Computed values

## Fe$_{3}$Pt$_{4}$Ag intermetallic (P4/mmm)
DFT (r2SCAN) results
mean atomic volume: 14 Å^3/atom

## Mn$_{2}$RuIr$_{9}$ intermetallic (P4/mmm)
DFT (r2SCAN) results
mean atomic volume: 14 Å^3/atom

## Rb$_{2}$O$_{2}$H$_{2}$SeCl$_{4}$ (Cmc2$_{1}$)
DFT (r2SCAN) results
mean atomic volume: 22 Å^3/atom
expt.: volume = 21.79 Å³/atom (296 K, diffraction)

## CaHoCuSe$_{2}$S (Cmcm)
DFT (r2SCAN) results
mean atomic volume: 22 Å^3/atom

## Ta$_{2}$Rh$_{3}$ intermetallic (Fdd2)
DFT (r2SCAN) results
mean atomic volume: 15 Å^3/atom

## Ca$_{3}$Pd$_{3}$Cu$_{2}$ intermetallic (Cmcm)
DFT (r2SCAN) results
mean atomic volume: 20 Å^3/atom

## Rb$_{2}$NaUS$_{4}$ (rubidium sodium uranium sulfide) (P2/m)
r²SCAN+rVV10 results
mean atomic volume: 27 Å^3/atom

## Sm$_{3}$BeCrS$_{7}$ (samarium beryllium chromium sulfide) (P6$_{3}$)
DFT (r2SCAN) results
mean atomic volume: 21 Å^3/atom